DFT results

Al5Ni2 (space group I4/mmm) by DFT (PBE) -> volume per atom 14 Å3/atom
W2SSe3 (space group P3m1), ε_biax = -3.6% in the (0001) plane by rev-vdW-DF2 -> computed Eg 0.9 eV
TlInNSb (space group P3m1) by PET-OMat-S (machine-learned potential) -> lowest zone-center optical phonon frequency (negative if imaginary) 23.89 1/cm
Sc2BeP2S (space group P-6m2), at 6 GPa by DFT (PBE) (remark: doubtful: the gap is so narrow that the bands may be crossed or inverted) -> computed Eg 0.0 eV
CdPbGeS4 (space group I-4) by DFT (PBE) -> computed Eg 2.0 eV
CdMgPI (space group P3m1), ε_biax = -0.5% in the (0001) plane by PBEsol+D3(BJ) -> computed minimum vertical band gap 0.619 eV
Al4PSbAs2 (space group I-4), ε_biax = +2.4% in the (110) plane by DFT (PBEsol) -> computed minimum vertical band gap 0.787 eV
anatase (TiO2), uniaxially strained by +2% along [110] by DFT (PBE) (remark: without LO-TO splitting) -> ω_max(Γ) 593 1/cm [expt.: unstrained TiO2 (anatase, I41/amd): highest zone-centre phonon 639 cm⁻¹ (powder, Raman)]
Ti2SrBaO6 (space group P4mm), +3% (001) biaxial strain, out-of-plane dimension fixed by rigid-ion Morse (force field) (remark: doubtful) -> strain energy per atom 23.25 meV atom⁻¹, direction-averaged in-plane stress σip (positive for tension) 9.194 GPa
FePSe3 (space group R-3) by SevenNet-l3i5 (machine-learned potential) (remark: doubtful: it includes the strain energy of another functional's geometry) -> formation energy per atom -0.1 eV per atom
MoV2TaS6 (space group R3) by DFT-LDA (remark: doubtful) -> formation energy per atom -1.1 eV per atom
RbMgInP2 (space group P-4m2) by PET-MAD-S 1.6 (machine-learned potential) -> lowest zone-center optical phonon frequency (negative if imaginary) 63.29 1/cm
Ta5ZrC6 (space group P-3m1), uniaxially strained by +1% along [11-20] by DFT (PBEsol) -> D(E) averaged from about 0.4 eV below to about 0.4 eV above EF 0.298 states/eV per atom, strain energy per atom 1.725 meV atom⁻¹, tension-positive uniaxial stress 4.904 GPa
MoWS4 (space group P-6m2) by DFT-LDA -> computed Eg 0.8 eV [expt.: MoWS4 (alloy, P63/mmc): band gap 1.4 eV (photoluminescence at ambient conditions)]
GeSiO4 (space group C2221), +1% biaxial strain in the (001) plane by PBEsol+D3(BJ) -> strain energy per atom 0.072 meV atom⁻¹, direction-averaged in-plane stress σip (positive for tension) 0.531 GPa
CsCl-type MnNi, at 5 GPa by rSCAN -> D(E) averaged from about 0.2 eV below to about 0.2 eV above EF 0.565 states/eV per atom, mean Fermi velocity ⟨vF⟩ 4.427 10⁵ m/s, spin polarization around the Fermi energy -45.79 %, maximum local spin moment 3.725 μ_B